PBEsol predicts that the (0001) face of cobalt titanate (R3̄) (t_film = 4.6 Å) has a vacuum work function of 5.33 eV. PBEsol+D3 predicts that a sheet of HgSe₃Sn (P3m1) (2L) (remark: doubtful) has a vacuum work function of 5.93 eV. PBEsol gives the (1 0 1) face of Hf₄NiP (P4/mcc) (t_film = 6.0 Å) a vacuum work function of 3.67 eV. PBEsol gives the (0 1 0) face of Mo₂W (Fmmm) (t_film = 4.4 Å) a vacuum work function of 4.56 eV. vdW-DF-C09 gives the (0 0 1) face of AgCu (C2/m) (t_film = 4.3 Å) (remark: doubtful) a vacuum work function of 4.62 eV. LDA predicts that a (111) film of Mg3Lu (about 10 Å thick) has a vacuum work function of 3.74 eV. PBE predicts that the (100) surface of CaCu2Si2 (I4/mmm) (4.1 Å film) has a vacuum work function of 3.76 eV. PBE gives the (112̄0) face of CInNbTi (P6̄m2) (t_film = 6.3 Å) a vacuum work function of 3.61 eV. PBEsol predicts that the (010) surface of Ag2PdSn (P21/m) (4.7 Å film) has a vacuum work function of 4.50 eV. AM05 predicts that the (0 0 1) face of pyrite-type palladium diantimonide (t_film = 6.5 Å) has a vacuum work function of 4.45 eV. PBEsol predicts that the (11-20) surface of AlInCO (P3m1) (5.2 Å film) (remark: doubtful) has a vacuum work function of 4.88 eV. PBEsol predicts that the (100) surface of Mo3Ag2 (C2/m) (20.4 Å film) has a vacuum work function of 4.13 eV. r2SCAN+SOC predicts that the (112̄0) face of Al₂ILa₂ (P6₃/mmc) (t_film = 6.5 Å) has a vacuum work function of 3.32 eV. r2SCAN predicts that the (1 1 0) face of molybdenum tetraboride (Immm) (t_film = 15.2 Å) has a vacuum work function of 5.12 eV. r2SCAN predicts that the (1 0 0) face of ordered CoGe₀.₅Si₀.₅ (C2/m) (t_film = 17.3 Å) has a vacuum work function of 4.50 eV. PBE predicts that the (001) surface of B20 MnSi (P213) (6.8 Å film) has a vacuum work function of 4.27 eV. r2SCAN gives a sheet of CrSe₈Ta₃ a vacuum work function of 4.80 eV. PBE predicts that the (1 1 0) face of Al₂CoRu (P4/mmm) (t_film = 4.1 Å) has a vacuum work function of 4.71 eV. PBE gives the (10-10) surface of IrCo (P63/mmc) (4.6 Å film) (remark: not the ground state) a vacuum work function of 5.19 eV. r2SCAN gives a sheet of HfPtSe₂Te₂ (Pm) (1 layer thick) a vacuum work function of 4.38 eV. PBEsol gives the (112̄0) face of ordered Hf₀.₅Zr₀.₅N (P6̄m2) (t_film = 9.4 Å) a vacuum work function of 3.85 eV. WC gives the (112̄0) face of Ga₂H₂Sr (P3̄m1) (t_film = 8.9 Å) a vacuum work function of 3.41 eV. LDA gives a sheet of As₂PbSi (R3m) (2L) (remark: doubtful) a vacuum work function of 3.83 eV. PBE gives an I atom occupying a Se lattice site (site 3 of 3) in a sheet of MoS₃Se₃W₂ (dopant: I, 16.7%) (remark: doubtful) a vacuum work function of 3.62 eV. PBE gives a (0001) film of Co₃Ta (about 10 Å thick, with silver in place of the outermost cobalt) a vacuum work function of 4.94 eV. vdW-DF-cx gives the (1 1 0) face of MoSi₂Ti (P2₁/m) (t_film = 9.2 Å) a vacuum work function of 3.86 eV. PBE predicts that the (0 1 0) face of CoF₄Ni (Cmmm) (t_film = 10.0 Å) has a vacuum work function of 6.08 eV. PBEsol predicts that Te substituting for Br in a sheet of AuBr (25% Te) (remark: doubtful: the cells may differ in a second way, such as a distortion that only some of them made, so their differences needn't come from the stated change) has a vacuum work function of 5.32 eV. r2SCAN gives the (0 0 1) face of Al₂CoNi (P2₁) (t_film = 13.7 Å) a vacuum work function of 4.51 eV. r2SCAN gives the (0 0 1) face of C₃Ta₂V (Immm) (t_film = 9.2 Å) a vacuum work function of 3.83 eV. revPBE gives the (1 1 0) face of B2 nickel monoaluminide (Pm3̄m) (t_film = 16.4 Å) a vacuum work function of 4.49 eV. Experimentally, it has a work function of 4.81 eV (CsCl structure (B2), (110) face, photoemission low-energy cutoff). LDA predicts that the (0 0 1) face of Ge₆V₂W (C222) (t_film = 19.9 Å) has a vacuum work function of 4.64 eV.